- Li<sub>5</sub>Fe<sub>3</sub>O<sub>2</sub>F<sub>10</sub> (space group P1, #1): r²SCAN+U nearest neighbours (Fe–O) 1.83 Å, nearest neighbours (Li–F) 1.85 Å, nearest neighbours (Fe–F) 1.88 Å, nearest neighbours (Li–O) 1.93 Å
- Y<sub>2</sub>Pt<sub>4</sub>Ge<sub>3</sub>Si (space group P-4m2, #115): r2SCAN wavelength (dip in reflectance) 480 nm, reflectance (dip in reflectance) 37 %
- MgTaNi<sub>14</sub> (space group P4/mmm, #123): r2SCAN energy of formation -0.1 eV per atom
- YTiCo<sub>2</sub> (space group P4/mmm, #123): r2SCAN volume 16 Å³ per atom
- Pr<sub>8</sub>B<sub>7</sub>Cl<sub>7</sub> (space group P-1, #2): r2SCAN volume 21 Å³ per atom [measured: volume 20.08 Å³/atom (diffraction)]
- RbAgZnSe2 (space group Cmme): HSE06 calculated least direct gap 2.50 eV, calculated band gap with spin-orbit coupling 2.50 eV
- Y3Cu5 (space group Cmcm): r2SCAN reflectance (450 nm) 46 %, reflectance (550 nm) 63 %, reflectance (633 nm) 71 %, reflectance (650 nm) 72 %
- Sr2YMn2AlO7 (space group Ima2): r²SCAN+U quadrupole coupling size (Al) 9.46 MHz, highest NQR line (Al) 2.84 MHz
- YbRhSn (space group P-62m): r2SCAN absorption of a small sphere in water (400 to 700 nm) 20 μm²/μm³, absorption of a small sphere in water (700 to 1350 nm) 5.1 μm²/μm³
- PuCl<sub>6</sub> (space group R-3, #148): r²SCAN+rVV10 hole mass (in the ab plane) 3.0 m_e
- C<sub>18</sub>H<sub>10</sub>S<sub>2</sub> (space group P2<sub>1</sub>/c, #14): r²SCAN+rVV10 energy of formation 0.0 eV per atom
- SrUP<sub>2</sub>S<sub>8</sub> (space group P4<sub>2</sub>/mbc, #135): r²SCAN+rVV10 electron density of states mass 6.9 m_e, effective density of conduction states at 300 K 4.6e+20 per cm³, distance to the next conduction band of its spin 0.00 eV, distance to the conduction bottom of the other spin 0.89 eV, hole mass 15 m_e, hole density of states mass 7.2 m_e
- Rh<sub>4</sub>CuAl<sub>3</sub> (space group R-3m, #166): r2SCAN volume 13 Å³ per atom
- Sc2InSi (space group Amm2): r2SCAN reflectance (450 nm) 43 %, reflectance (550 nm) 48 %, reflectance (633 nm) 45 %, reflectance (650 nm) 44 %
- Sc<sub>2</sub>MgIn (space group Pmmm, #47): r2SCAN net moment 0.0 μB per atom
- BaCoSbO5 (space group C2/c): r²SCAN+U shifted to the HSE06 gap refractive index at 589 nm (at 19° from c) 1.97, refractive index at 589 nm (at 40° from a) 2.11, refractive index at 589 nm (along b) 2.13
- Fr<sub>2</sub>KInBr<sub>6</sub> (space group Fm-3m, #225): r²SCAN+rVV10 shifted to the HSE06 gap onset of direct absorption at 10 per μm 4.76 eV, direct absorption at 589 nm 0.00 per μm, efficiency of an ideal solar cell 0.5 μm thick by direct absorption 0.0 %
- K<sub>4</sub>Pb<sub>9</sub> (space group P2<sub>1</sub>/m, #11): r2SCAN mean electron mass 0.86 electron masses
- Y3Mg3Ir2Au (space group P-62m): r2SCAN nearest neighbours (Mg–Au) 2.74 Å, nearest neighbours (Mg–Ir) 2.80 Å, nearest neighbours (Y–Ir) 2.99 Å
- FrTlO (space group C2/m, #12): r²SCAN+rVV10 shifted to the HSE06 gap calculated onset above band gap 0.40 eV, onset of direct absorption at 10 per μm 3.14 eV, direct absorption at 589 nm 0.00 per μm, efficiency of an ideal solar cell 0.5 μm thick by direct absorption 11.9 %
- Cs2RbMn2Br7 (space group I4/mmm): r²SCAN+U+rVV10 electrons per atom (filled shells, Cs 5p) 6.0, band centre from the valence band top (filled shells, Cs 5p) -6.81 eV, electrons per atom (filled shells, Rb 4p) 6.0, band centre from the valence band top (filled shells, Rb 4p) -9.33 eV, electrons per atom (filled shells, Mn 3d) 5.2, band centre from the valence band top (filled shells, Mn 3d) -2.98 eV
- LiPb<sub>2</sub>BiO<sub>4</sub> (space group Pmmn, #59): r²SCAN+rVV10 volume 19 Å³ per atom
- Ba<sub>6</sub>PSe<sub>2</sub>Cl<sub>3</sub> (space group C2/m, #12): r²SCAN+rVV10 plasma frequency 3.25 eV, rms Fermi velocity 6.43 ×10⁵ m/s, resistivity times mean free path 30.6 ×10⁻¹⁶ Ω m², lowest plasma frequency 3.15 eV, highest plasma frequency 3.35 eV, resistivity times mean free path along best axis 29.1 ×10⁻¹⁶ Ω m²
- LiCd<sub>2</sub>InSe<sub>4</sub> (space group Cm, #8): r²SCAN+rVV10 electron mass (along b) 0.16 m_e, electron mass (at 23° from the normal to the ab plane) 0.17 m_e, electron mass (at 4° from [10−1]) 0.19 m_e